At the HSE06+SOC level, an InAsSb (Sb content 12.5%)/In0.1875Al0.8125As0.5Sb0.5 heterostructure on GaSb(001) shows a CBM of In0.1875Al0.8125As0.5Sb0.5 relative to InAs0.875Sb0.125 of 1.16 eV, a VBM of InAs0.875Sb0.125 relative to In0.1875Al0.8125As0.5Sb0.5 of 0.101 eV, a computed bandgap of InAs0.875Sb0.125 of 0.135 eV and a computed bandgap of In0.1875Al0.8125As0.5Sb0.5 of 1.40 eV.

When Bi2Ga4O9 (Pbam) is measured, the bulk modulus is 102 GPa (synchrotron powder XRD in diamond anvil cell). According to DFT-r2SCAN, Bi2Ga4O9 (Pbam) has a compression modulus of 104 GPa.

According to DFT-r2SCAN, Nb2Ru2Ir (P4/m, tetragonal) has a formation energy from the elements of -0.36 eV atom⁻¹.

According to HSE06+SOC, an InGaAs (In content 87.5%)/Al0.625Ga0.375As0.5625Sb0.4375 heterostructure on In0.375Al0.625As(110) has a CBM of Al0.625Ga0.375As0.5625Sb0.4375 relative to In0.875Ga0.125As of 0.956 eV, a VBM of In0.875Ga0.125As relative to Al0.625Ga0.375As0.5625Sb0.4375 of 0.0829 eV, a computed bandgap of In0.875Ga0.125As of 0.418 eV and a computed bandgap of Al0.625Ga0.375As0.5625Sb0.4375 of 1.46 eV.

At the r²SCAN+rVV10 level, Pm-3m RuAl(110) on Fd-3m ZnGa2O4(110) shows a smallest cross-interface atomic separation of 1.84 Å and an interface dipole potential of -0.0833 eV.

According to r²SCAN+rVV10 with HSE06 band edges, orthorhombic GeAsSe(001) with a B1 NaI(100) overlayer has a VBM of NaI relative to GeAsSe of -0.0377 eV and a CBM of NaI relative to GeAsSe of 2.15 eV.

According to r²SCAN+rVV10, body-centered tetragonal In(101) on a rhombohedral MoS2(0001) substrate (remark: this method failed a lab check: work of separation) has a work per unit area to separate the interface into two free surfaces of 0.534 J/m².

According to DFT-r2SCAN, ZrSb (P63/mmc) has a formation energy from the elements of -0.80 eV atom⁻¹.